{"compound": "TaWMo2Si2Ge6", "space_group": "Imm2, No. 44", "method": "DFT (PBEsol)", "E_f [eV per atom]": -0.25}
{"compound": "Na5CuO2Te", "space_group": "P4/mmm, No. 123", "method": "hybrid DFT (HSE06)", "theoretical minimum direct energy gap [eV]": 2.842}
{"compound": "La-Ag-Li-Zn compound La10Ag8LiZn", "space_group": "I4/mmm, No. 139", "method": "SevenNet-0 (machine-learned potential)", "wavenumber of the lowest-lying optical phonon at the Brillouin zone centre (negative if imaginary) [cm-1]": 20.17}
{"compound": "tin selenide SnSe", "space_group": "F-43m, No. 216", "experiment": "SnSe (Fm-3m): volume = 27.27 Å³/atom (diffraction)", "method": "DFT (PBEsol)", "average volume per atom [A^3/atom]": 36.9}
{"compound": "Cu-Au-Li compound CuAuLi8", "space_group": "I41/a, No. 88", "system": "(001)-plane biaxial strain: +1%", "method": "optPBE-vdW", "average volume per atom [A^3/atom]": 16.2}
{"compound": "niobium platinum sulfide NbPt3S8", "space_group": "P-3m1, No. 164", "system": "(0001)-plane biaxial strain: +2.4%", "method": "GFN1-xTB (tight binding)", "remark": "doubtful: it relaxed to a cell whose proportions differ from the given one's by over 8%", "density of states within about 0.4 eV of the Fermi energy [states/eV per atom]": 0.620, "strain energy per atom [meV per atom]": 5.319, "mean biaxial stress (tension positive) [GPa]": 2.126}
{"compound": "ordered Hg0.25Zn0.75S", "space_group": "P3m1, No. 156", "method": "MN12-SX", "me* [m_0]": 0.18}
{"compound": "Ni-Au-Zn compound Ni3AuZn", "space_group": "C2/c, No. 15", "method": "PET-OMat-S (machine-learned potential)", "B0 [GPa]": 164}
{"compound": "antiperovskite Ca3SnO", "space_group": "Pm-3m", "system": "at 1 GPa", "method": "r²SCAN50", "theoretical VBM–CBM gap [eV]": 2.39}
{"compound": "rubidium copper manganese telluride RbCuMnTe2", "space_group": "I-4m2, No. 119", "system": "+2.4% strain along [001], no Poisson relaxation", "method": "DFT (PBEsol)", "theoretical VBM–CBM gap [eV]": 0.00}
{"compound": "Si4Ge3Sn", "space_group": "Amm2", "system": "at 1 GPa", "method": "hybrid DFT (HSE06)", "theoretical minimum direct energy gap [eV]": 0.719}
{"compound": "C34H20F4O2", "space_group": "P-1", "system": "at 1.5 GPa", "method": "HISS", "theoretical VBM–CBM gap [eV]": 1.72}